DFT results

crystal & symmetry & case & method & result & observed \\
\hline
α-tellurium(IV) oxide & - & - & r2SCAN+rVV10 & density 6.06 g/cm³; energy above competing phases -64 meV/atom; cohesive energy 3.85 eV/atom & density = 6 g/cm³ (paratellurite, 293 K), cohesive energy = 3.57 eV per atom (heats of formation) \\
CoCuAl2 & Cmme & - & DFT (r2SCAN) & computed band gap 0.0 eV & - \\
Ba8Zr3Ta4O24 & P-3m1 & - & hybrid DFT (HSE06) & computed band gap 4.6 eV & - \\
Ca6Sc2O9 & P-3m1 & - & DFT (r2SCAN) & bulk modulus 134 GPa & - \\
PtSn3O8 & Pmn21 & - & r2SCAN+rVV10 & density 8.07 g/cm³; energy above competing phases 9 meV/atom; cohesive energy 4.90 eV/atom & - \\
Ta3AuC2 & P-3m1 & (0001) surface & DFT (r2SCAN) & surface energy 1.0 J/m2 & - \\
BaGd6Sc7O13F & R3 & - & DFT (r2SCAN) & formation energy -3.0 eV/atom & - \\
Sc8HTe12 & Amm2 & nonmagnetic calculation & r2SCAN+rVV10 & volume 28 Å³/atom & - \\
ScHf2Ti6N11 & C2/m & - & DFT (PBEsol) & volume 11 Å³/atom & - \\
Ca3Ni2Ge2Se3 & I4/mmm & (001) slab, nonmagnetic calculation & r2SCAN+rVV10 & surface energy 0.3 J/m2 & - \\
NiAs-type magnesium telluride & P63/mmc & - & r2SCAN+rVV10 & volume 26 Å³/atom & MgTe (P63mc): volume = 33.00 Å³/atom (diffraction) \\
Ba2NiNbO6 & Fm-3m & - & r2SCAN+U & bulk modulus 139 GPa & - \\
Li3Hg2Zn7In3S15 & Cm & - & DFT (r2SCAN) & volume 20 Å³/atom & - \\
Mn6Fe16Ge7 & Fm-3m & - & DFT (r2SCAN) & formation energy 0.0 eV/atom & - \\
alpha-PdSn2 & - & (112) slab & DFT (r2SCAN) & surface energy 0.6 J/m2 & - \\
Rb2Ba4Mn5TeO18 & R-3m & - & r2SCAN+U & bulk modulus 103 GPa & - \\